* CuPt-ordered In$_2$PAs [R3m], +2% biaxial strain parallel to (0001): GGA-PBEsol (remark: without LO-TO splitting) highest-frequency Γ mode without LO–TO splitting 298 cm^-1
* tetragonal ScGa$_2$InN$_4$ [P$\bar{4}$2m], +2% strain applied along the [100] axis: GGA-PBEsol c 4.769 angstrom, crystal density 5.635 g/cm³, average distance from each atom to its closest neighbor 2.010 angstrom, shortest center-to-vertex distance in the N coordination polyhedron 1.975 angstrom, distance from N to its farthest first-shell neighbor 2.143 angstrom, ⟨ε$_⊥$⟩ -0.763 %
* Sn3SiO8 [P2], +3% uniaxial strain along [100]: rigid-ion Morse (force field) E(ε) − E(0) 7.290 meV/atom, uniaxial stress σ (positive in tension) 7.245 GPa
* trigonal Ga$_2$Cu$_9$Au [P3m1], -1.6% biaxial strain parallel to (0001): PBE+D3(BJ) density of states within about 0.4 eV of the Fermi energy 0.321 states/eV per atom
* antiperovskite Ca3PbO [Pm-3m]: SevenNet-0+D3(BJ) (machine-learned potential) heat of formation -1.67 eV/atom
* hexagonal ReTiS$_2$Se$_2$ [P$\bar{6}$m2], ε$_{biax}$ = -2.25% in the (0001) plane, all other strains zero: PBE+D3(BJ) average distance from each atom to its closest neighbor 2.462 angstrom, shortest center-to-vertex distance in the Re coordination polyhedron 2.520 angstrom, distance from Re to its farthest first-shell neighbor 2.520 angstrom
* beta-silicon tetrabromide, uniaxial [001] strain of +1.5%, laterally clamped: PET-MAD-S 1.6+D3(BJ) (machine-learned potential) E(ε) − E(0) 0.285 meV/atom, uniaxial stress σ (positive in tension) 0.170 GPa
* β-PbO2 [P42/mnm]: r2SCAN+D3(BJ) G$_H$ 47.93 GPa, VRH-averaged elastic modulus E 129.5 GPa, second-order elastic constant C$_{11}$ 150.9 GPa, second-order elastic constant C$_{12}$ 126.9 GPa, second-order elastic constant C$_{13}$ 129.4 GPa, second-order elastic constant C$_{33}$ 283.8 GPa
* orthorhombic Tl$_2$ClI [Amm2], -0.8% biaxial strain parallel to (001): rev-vdW-DF2 E(ε) − E(0) 0.701 meV/atom, mean in-plane stress σ$_∥$ (positive = tensile) -0.355 GPa
* trigonal Co$_2$W [P$\bar{3}$m1]: PW91 density of states within about 0.2 eV of the Fermi energy 1.276 states/eV per atom, average Fermi velocity 2.451 10⁵ m/s, spin polarisation in the vicinity of the Fermi level -39.78 %, highest spin moment of any atom 0.406 Bohr magnetons
* Mo2S3Se [P3m1]: PBE0@PBE theoretical E$_g$ 1.94 eV [measured: Mo2S3Se (alloy, P63/mmc): optical gap = 1.79 eV (1 layer, photoluminescence)]
* rhombohedral Pt$_3$Fe$_2$ [R$\bar{3}$m], ε$_{biax}$ = -1.5% in the (0001) plane, all other strains zero: optB88-vdW magnetic moment 1.08 μB/atom
* SbVSe2Te2 [P2/m]: GGA-PBEsol density of states within about 0.4 eV of the Fermi energy 0.472 states/eV per atom, highest spin moment of any atom 1.076 Bohr magnetons
* trigonal ZnMgHg$_2$S$_4$ [P3m1], P3m1 ordering, 10% unlike pairs: GGA-PBEsol cell volume per atom 23.1 Å3/atom
* gallium selenide, 2D sheet, +2.4% in-plane biaxial strain: GGA-PBEsol minimum optical phonon frequency ω$_{min}$ at the Γ point (imaginary modes negative) 54.32 cm^-1
* Ag3Sn [Pm-3m], on the lattice of Pt3Sn: PET-OMAD-S (machine-learned potential) longitudinal sound speed in the polycrystalline material 4.516 km s⁻¹, speed of sound (shear waves, polycrystal) 1.796 km s⁻¹, elastic-constant Debye temperature T$_D$ 240.2 K
* W2SeTe3, sheet: DFT-LDA theoretical direct band gap 1.137 eV
* tetragonal Al$_2$Hf$_3$Ba$_3$C$_2$ [P$\bar{4}$m2]: r2SCAN+rVV10 (remark: doubtful: it includes the strain energy of another functional's geometry) heat of formation 0.21 eV/atom
* MgCr2P4O14 [P-1]: PBE+U lattice parameter a 4.810 angstrom, lattice constant b 6.930 angstrom, c 7.779 angstrom
* KLaSn2O6 [P4/mmm]: PBE+D3(BJ) electron band mass 0.21 m_0
* tetragonal Sn$_2$Re$_5$ScC$_2$ [I4/mmm]: GGA-PBEsol heat of formation 0.32 eV/atom
* orthorhombic Cu$_3$AsS$_4$ [Pmn2$_1$], +1% biaxial strain parallel to (001): GGA-PBE E(ε) − E(0) 1.552 meV/atom, mean in-plane stress σ$_∥$ (positive = tensile) 1.423 GPa
* tetragonal ZrHfN$_2$ [P4/mmm]: revTPSS cell volume per atom 11.8 Å3/atom
* monoclinic AlGa$_3$O$_6$ [Cm]: MACE-MPA-0+D3(BJ) (machine-learned potential) cell volume per atom 10.3 Å3/atom